Calculated properties

Within GFN1-xTB (tight binding), zinc-blende Si0.5Sn0.5 (+2% [111] uniaxial strain) (remark: without LO-TO splitting) is found to have a maximum zone-center phonon frequency (no LO-TO splitting) of 357 cm⁻¹. PbSnAs2 in R3m was studied in PET-OMAD-S+D3(BJ) (machine-learned potential) (remark: without LO-TO splitting), where its maximum zone-center phonon frequency (no LO-TO splitting) equals 242 cm⁻¹. trigonal barium silicide in P-3m1 (under biaxial strain of -4.5% in the (0001) plane) was studied in PBE (remark: without LO-TO splitting), where its maximum zone-center phonon frequency (no LO-TO splitting) equals 460 cm⁻¹. Experimentally, BaSi2 (orthorhombic, Pnma) has a highest zone-centre phonon of 486 cm⁻¹ (film, Raman microscopy). Within PET-OMat-S+D3(BJ) (machine-learned potential), Mo4SSe4Te3 in P3m1 (remark: without LO-TO splitting) is found to have a maximum zone-center phonon frequency (no LO-TO splitting) of 423 cm⁻¹. ZnAl2O4 spinel in Fd-3m (+3% biaxial strain in the (001) plane, other dimensions held) was studied in PBE (remark: without LO-TO splitting), where its maximum zone-center phonon frequency (no LO-TO splitting) equals 685 cm⁻¹. Experiment gives unstrained ZnAl2O4 (Fd-3m) a highest zone-centre phonon of 758 cm⁻¹ (single crystal, Raman). Within PET-OMat-S (machine-learned potential), Au3K3Sb2 in R-3m (+0.75% [0001] uniaxial strain) (remark: without LO-TO splitting) is found to have a maximum zone-center phonon frequency (no LO-TO splitting) of 180 cm⁻¹. Within GFN1-xTB (tight binding), W3NbSe8 in P-6m2 (under biaxial strain of +3% in the (0001) plane) (remark: without LO-TO splitting) is found to have a maximum zone-center phonon frequency (no LO-TO splitting) of 295 cm⁻¹. Within rigid-ion Morse (force field), SnSi2O6 in C2 (-3% [100] uniaxial strain) (remark: without LO-TO splitting) is found to have a maximum zone-center phonon frequency (no LO-TO splitting) of 1011 cm⁻¹. trigonal tellurium (-3% [1-100] uniaxial strain) was studied in PET-OMat-S+D3(BJ) (machine-learned potential) (remark: without LO-TO splitting), where its maximum zone-center phonon frequency (no LO-TO splitting) equals 134 cm⁻¹. In the lab, unstrained Te (crystalline tellurium, P3121) shows a highest zone-centre phonon of 142 cm⁻¹ (Raman scattering). NaCl-type tin monophosphide (+4.5% [001] uniaxial strain) was studied in SCAN (remark: without LO-TO splitting), where its maximum zone-center phonon frequency (no LO-TO splitting) equals 165 cm⁻¹. Within CHGNet 0.3.0+D3(BJ) (machine-learned potential), WSSe in P-3m1 (-0.75% [11-20] uniaxial strain) (remark: without LO-TO splitting) is found to have a maximum zone-center phonon frequency (no LO-TO splitting) of 386 cm⁻¹. In experiments on WSSe (Janus 2H-type monolayer, P3m1), the highest zone-centre phonon is 423 cm⁻¹ (monolayer, 10 K, Raman). Ga2InAs3 in I-4m2 (under biaxial strain of +0.8% in the (001) plane) was studied in PBEsol (remark: without LO-TO splitting), where its maximum zone-center phonon frequency (no LO-TO splitting) equals 247 cm⁻¹. Within GFN1-xTB (tight binding), ordered GaP0.5As0.25Sb0.25 in Cm (remark: without LO-TO splitting) is found to have a maximum zone-center phonon frequency (no LO-TO splitting) of 315 cm⁻¹. Within PBE, GaAlP2 in P-4m2 (remark: without LO-TO splitting) is found to have a maximum zone-center phonon frequency (no LO-TO splitting) of 423 cm⁻¹. Within SevenNet-l3i5 (machine-learned potential), MoTiPb2O6 in Fm-3m (remark: without LO-TO splitting) is found to have a maximum zone-center phonon frequency (no LO-TO splitting) of 717 cm⁻¹. chalcopyrite lithium indium ditelluride (+4.5% (001) biaxial strain, out-of-plane dimension fixed) was studied in SevenNet-l3i5 (machine-learned potential) (remark: without LO-TO splitting), where its maximum zone-center phonon frequency (no LO-TO splitting) equals 258 cm⁻¹. NbHfO4 in P-4m2 was studied in PBEsol (remark: without LO-TO splitting), where its maximum zone-center phonon frequency (no LO-TO splitting) equals 657 cm⁻¹. Within GFN1-xTB (tight binding), SnSi3 in P3m1 (+3.6% uniaxial strain along [1-100]) (remark: without LO-TO splitting) is found to have a maximum zone-center phonon frequency (no LO-TO splitting) of 443 cm⁻¹. Within MACE-MPA-0 (machine-learned potential), rock-salt argentous fluoride (remark: without LO-TO splitting) is found to have a maximum zone-center phonon frequency (no LO-TO splitting) of 159 cm⁻¹. Experimentally, it has a zone-centre TO phonon of 5.1 THz (NaCl structure). MgNaAs in P4/nmm (under biaxial strain of -1.2% in the (001) plane) was studied in PBE+D3(BJ) (remark: without LO-TO splitting), where its maximum zone-center phonon frequency (no LO-TO splitting) equals 339 cm⁻¹. Within PBE, Zr2LaKO6 in P4/mmm (remark: without LO-TO splitting) is found to have a maximum zone-center phonon frequency (no LO-TO splitting) of 730 cm⁻¹. LiPdSn2 in Fm-3m was studied in MACE-MPA-0 (machine-learned potential) (remark: without LO-TO splitting), where its maximum zone-center phonon frequency (no LO-TO splitting) equals 226 cm⁻¹. Within MACE-MPA-0 (machine-learned potential), GaTa in Cmmm (remark: without LO-TO splitting) is found to have a maximum zone-center phonon frequency (no LO-TO splitting) of 195 cm⁻¹. lithium oxide chloride (Li3OCl) in Pm-3m was studied in LDA (remark: without LO-TO splitting), where its maximum zone-center phonon frequency (no LO-TO splitting) equals 603 cm⁻¹. Within PBE, zinc-blende gallium monophosphide (remark: without LO-TO splitting) is found to have a maximum zone-center phonon frequency (no LO-TO splitting) of 345 cm⁻¹. In the lab, it shows a highest zone-centre phonon of 367.3 cm⁻¹ (zinc blende, 300 K, Raman scattering). Within MACE-MPA-0 (machine-learned potential), CsNiP3O9 in R3 (remark: without LO-TO splitting) is found to have a maximum zone-center phonon frequency (no LO-TO splitting) of 1190 cm⁻¹. Within PET-MAD-S 1.6 (machine-learned potential), ordered Hg0.5Zn0.5Te in P3m1 (remark: without LO-TO splitting) is found to have a maximum zone-center phonon frequency (no LO-TO splitting) of 173 cm⁻¹. ordered CdSe0.5Te0.5 in R3m (under biaxial strain of -1% in the (0001) plane) was studied in PBE+D3(BJ) (remark: without LO-TO splitting), where its maximum zone-center phonon frequency (no LO-TO splitting) equals 179 cm⁻¹. Within PET-OMat-S (machine-learned potential), rock-salt lanthanum monophosphide (under biaxial strain of -1.2% in the (001) plane) (remark: without LO-TO splitting) is found to have a maximum zone-center phonon frequency (no LO-TO splitting) of 160 cm⁻¹. Within LDA, Al3P2As in P3m1 (remark: without LO-TO splitting) is found to have a maximum zone-center phonon frequency (no LO-TO splitting) of 439 cm⁻¹. Within MACE-MPA-0 (machine-learned potential), ordered Ba0.5Ca0.5HfO3 in P4/mmm (remark: without LO-TO splitting) is found to have a maximum zone-center phonon frequency (no LO-TO splitting) of 810 cm⁻¹. manganese disilicide (MnSi2) in I4/mmm was studied in LDA (remark: without LO-TO splitting), where its maximum zone-center phonon frequency (no LO-TO splitting) equals 505 cm⁻¹.